Calculated properties

We ran HSE06@PBE on 4H-SiC (+1% isotropic strain within the (0001) plane) and found that its theoretical bandgap energy is 3.18 eV. As measured, unstrained SiC (4H, P63mc) has a band gap of 3.3 eV. We ran HSE06@PBE on InGaO3 (space group Cm) (+3% biaxial strain in the (100) plane) and found that its theoretical bandgap energy is 2.34 eV. As measured, unstrained InGaO3 (β-Ga2O3 type, C2/m) has a band gap of 3.3 eV (approximate). When HfZr2S6 (space group P-3m1) (+2.25% shear strain between [1-100] and [11-20]) is calculated with HSE06@PBE, the theoretical bandgap energy is 1.82 eV. When antiperovskite Li3OCl (+0.75% isotropic strain within the (111) plane) is calculated with HSE06 hybrid DFT, the theoretical bandgap energy is 6.43 eV. When Mo4S6SeTe (space group Pm) is calculated with GW (G0W0@PBE), the theoretical bandgap energy is 0.86 eV. We ran GGA-PBE on Cd2SnGeO6 (space group R3) and found that its theoretical bandgap energy is 0.59 eV. We ran GGA-PBE on TiGe (space group P63mc) (lattice fixed to that of SnGe) and found that its theoretical bandgap energy is 0.51 eV. We ran GW (G0W0@PBE) on Mo2S3Se (space group P3m1) ([0001] axis strained by -3%, remaining dimensions unchanged) (remark: doubtful) and found that its theoretical bandgap energy is 0.86 eV. As measured, Mo2S3Se (alloy, P63/mmc) has an optical gap of 1.79 eV (1 layer, photoluminescence). When HfSnO4 (space group Cmmm) (+3% biaxial strain in the (001) plane) is calculated with GW (G0W0@PBE), the theoretical bandgap energy is 3.72 eV. We ran PBE0 on 4H-Si (space group P63/mmc) and found that its theoretical bandgap energy is 1.97 eV. In experiments on Si (cubic, Fd-3m), the band gap is 1.12 eV (298 K). We ran HSE06 hybrid DFT on Ti2SnO6 (space group C222) and found that its theoretical bandgap energy is 5.02 eV. We ran r²SCAN+SOC on a sheet of BiSbS3 (on the lattice of BiSbSe3) and found that its theoretical bandgap energy is 0.59 eV. We ran GW (G0W0@PBE) on Li3As (space group P63/mmc) (lattice fixed to that of Li3P) and found that its theoretical bandgap energy is 1.17 eV. We ran HSE03 on cuprite Cu2O and found that its theoretical bandgap energy is 1.96 eV. In experiments on it, the band gap is 2.17 eV (300 K, direct). When WMo2 (space group Fmmm) (under biaxial strain of +2% in the (100) plane, other dimensions fixed) is calculated with GGA-PBE, the theoretical bandgap energy is 0.00 eV. When Al3As2Sb (space group Imm2) is calculated with GW (G0W0@PBE), the theoretical bandgap energy is 1.68 eV.